Computed values

| Crystal | Space group | Case | Functional | Volume [Å³ per atom] | measured |
|---|---|---|---|---|---|
| ZnSiAs2 | R3m | -1% biaxial strain in the (11-20) plane | PBEsol | 21.3 | - |
| Cu1 La1 Mg1 Zn1 | Imm2, #44 | - | HSE06 | 21.6 | - |
| Al1 N1 Sc3 | P6_3/mmc, #194 | - | PBEsol | 17.3 | - |
| Mo1 Pt2 Zr3 | P4/mmm, #123 | - | r2SCAN | 18.5 | - |
| Bi1 Ca1 O3 | R3, #146 | pressure: 10 GPa | r2SCAN+D3(BJ)-ATM | 13.4 | - |
| La2 Sb1 Te1 | P4/mmm, #123 | - | PBEsol | 33.1 | - |
| cubic potassium metatantalate | - | relaxed from Pm-3m | r2SCAN | 12.7 | volume = 12.69 Å³/atom (298 K, diffraction) |
| Eu1 I1 O4 Sb2 | P4/mmm, #123 | - | HSE06 | 17.5 | - |